AgBGe (P63/mmc) was studied in LDA, where its enthalpy of formation equals 0.58 eV/atom.
ScGaAlN3 (scandium gallium aluminum nitride) (#44) ((001)-plane biaxial strain: +2%) was studied in GW (G0W0@PBEsol), where its calculated band gap equals 3.06 eV.
Within r²SCAN, intermetallic RuRh (#5) ((010)-plane biaxial strain: +0.5%) is found to have a density of states within about 0.2 eV of the Fermi energy of 0.942 states/eV per atom, a strain energy of 1.206 meV atom⁻¹ and an average in-plane normal stress (+ tensile, − compressive) of 3.073 GPa.
M-type lutetium orthotantalate was studied in GGA-PBEsol, where its smallest separation between any tantalum atom and another atom equals 1.871 Å.
Within GGA-PBEsol, Zn6PAs3 (#166) is found to have a V/N of 19.3 Å³ per atom.
HfSi2C3 (#156) was studied in PET-MAD-S 1.6 (machine-learned potential), where its second-order elastic constant C44 equals 29.54 GPa and its Poisson's ratio (Voigt–Reuss–Hill average) equals 0.320.
pre-perovskite lead(II) titanate ((110)-plane biaxial strain: -1%) was studied in GGA-PBEsol, where its V/N equals 14.3 Å³ per atom. In the lab, unstrained PbTiO3 (I4/m) shows a volume of 14.65 Å³/atom (293 K, diffraction).
Within r²SCAN, CdHgCo4O8 (cadmium mercury cobalt oxide) (#216) is found to have a calculated lowest direct band-gap energy E_dir of 1.447 eV.
Within r²SCAN, Sn3Ge3Si2 (#25) (+2% strain applied along the [010] axis) is found to have a calculated band gap of 0.00 eV.
Within GFN1-xTB (tight binding), α-gallium sesquioxide (#167) (+2% strain along the [0001] axis, no transverse cell relaxation) is found to have a strain energy of 2.725 meV atom⁻¹ and an applied uniaxial stress (σ > 0 for tension) of 4.104 GPa.
Within EAM (force field), intermetallic CoNiCu (#5) ((010)-plane biaxial strain: -3%) is found to have a V/N of 10.9 Å³ per atom.
Within GGA-PBEsol, zinc-blende InP (F-43m) is found to have a total energy per atom referenced to the wurtzite (B4) structure of -5.17 meV atom⁻¹.
Within EAM (force field), Fe7Co5Ni2 (P2/m) (+2% biaxial strain in the (001) plane) is found to have a V/N of 11.6 Å³ per atom.
Within LDA, Ti (Fm-3m) is found to have a density of states within about 0.2 eV of the Fermi energy of 1.575 states/eV per atom, a mean Fermi velocity ⟨vF⟩ of 3.800 10⁵ m/s, a G_VRH of 35.94 GPa, a polycrystalline Young's modulus (Hill) of 98.35 GPa, a second-order elastic constant C11 of 148.1 GPa and a second-order elastic constant C12 of 112.4 GPa. Experimentally, Ti (P63/mmc) has a shear modulus of 43.8 GPa (293 K) and a Young's modulus of 110 GPa (approximate).
Within r²SCAN, rock-salt HgS (Fm-3m) (started as R3m) (remark: doubtful: it includes the strain energy of another functional's geometry) is found to have a ΔE relative to Cmcm of -87.15 meV atom⁻¹.
ScGa2AlO6 (scandium gallium aluminum oxide) (#146) (+3% shear, axes [0001] and [11-20]) was studied in GGA-PBE, where its mean nearest-neighbour distance equals 1.940 Å, its shortest Sc–neighbor distance in the first coordination shell equals 2.035 Å and its longest Sc–X distance (X = first-shell neighbor) equals 2.224 Å.
Within r²SCAN, NaAgSe (sodium silver selenide) (#129) is found to have a hole eff. mass (directional harmonic avg.) of 0.272 mₑ.
Within r2SCAN+D3(BJ), fluorite-type lutetium dihydride ((110)-plane biaxial strain: +0.75%) is found to have a density of states within about 0.2 eV of the Fermi energy of 0.182 states/eV per atom, a mean Fermi velocity ⟨vF⟩ of 7.664 10⁵ m/s, a strain energy of 0.579 meV atom⁻¹ and an average in-plane normal stress (+ tensile, − compressive) of 1.710 GPa.
Within GFN1-xTB (tight binding), InGaAlAs3 (P3m1) is found to have a compression modulus of 61 GPa.
Within GFN1-xTB (tight binding), ZrTi3O8 (zirconium titanium oxide) (#8) (at 5 GPa) (remark: doubtful) is found to have a hole eff. mass (directional harmonic avg.) of 3.267 mₑ.
cubic caesium lead bromide (+1.5% shear, axes [110] and [001]) was studied in GGA-PBEsol, where its average electron effective mass equals 0.19 mₑ.
Within GGA-PBE, aragonite-type lead(II) carbonate ((001)-plane biaxial strain: -1%) is found to have an a-axis lattice constant of 6.220 Å, a unit cell dimension b of 5.184 Å, a lattice constant c of 8.664 Å, a density of 6.353 g cm⁻³, a mean nearest-neighbour distance of 1.566 Å and a shortest Pb–neighbor distance in the first coordination shell of 2.625 Å. In the lab, PbCO3 (Pnma) shows a = 6.141, b = 5.179, c = 8.492 Å (diffraction, on the paper's own axes). In the lab, unstrained PbCO3 (cerussite, Pnma) shows a density of 6.55 g/cm³.
Within LDA, an atomically thin sheet of WMoS3Se is found to have a calculated lowest direct band-gap energy E_dir of 1.668 eV.
AlS (aluminium monosulfide) (#186) was studied in r2SCAN+D3(BJ)-ATM (remark: without LO-TO splitting), where its highest phonon wavenumber at q = 0 (without LO–TO splitting) equals 504 1/cm.
Within PET-MAD-S 1.6 (machine-learned potential), MgGa2GeN4 (I-4) (+1.5% biaxial strain in the (110) plane) is found to have a strain energy of 6.372 meV atom⁻¹ and an average in-plane normal stress (+ tensile, − compressive) of 5.747 GPa.
Within GGA-PBEsol, LuTe (lutetium monotelluride) (#225) (in the unit cell of LaTe) is found to have a density of states within about 0.2 eV of the Fermi energy of 0.860 states/eV per atom and a mean Fermi velocity ⟨vF⟩ of 6.102 10⁵ m/s.
Within MACE-MPA-0+D3(BJ) (machine-learned potential), KScSn2O6 (potassium scandium tin oxide) (#38) is found to have an enthalpy of formation of -2.19 eV/atom.
Within PET-OMAD-S (machine-learned potential), titanium(IV) oxide-II ((001)-plane biaxial strain: -1.5%) is found to have a V/N of 9.9 Å³ per atom. Measurements on unstrained TiO2 (P42/mnm) find a volume of 10.38 Å³/atom (diffraction).
TaWN2 (tantalum tungsten nitride) (#25) ((010)-plane biaxial strain: +3%, cell clamped out of plane) was studied in AM05, where its density of states within about 0.2 eV of the Fermi energy equals 0.443 states/eV per atom and its mean Fermi velocity ⟨vF⟩ equals 4.680 10⁵ m/s.
Within MACE-MPA-0 (machine-learned potential), Ag2Te (disilver telluride) (#139) is found to have a V/N of 25.4 Å³ per atom. When Ag2Te (P21/c) is measured, the volume is 22.58 Å³/atom (295 K, diffraction).
Within GGA-PBEsol, In2PAs (#115) (at 0.5 GPa) is found to have a lowest zone-centre optic mode frequency (negative when imaginary) of 54.68 1/cm.
intermetallic Ag3Co3Sn2 (#160) (ferromagnetic configuration) was studied in GGA-PBEsol, where its density of states within about 0.4 eV of the Fermi energy equals 0.956 states/eV per atom, its spin polarization ratio near the Fermi energy equals -53.59 % and its largest local spin magnetic moment μ_spin equals 1.310 μB.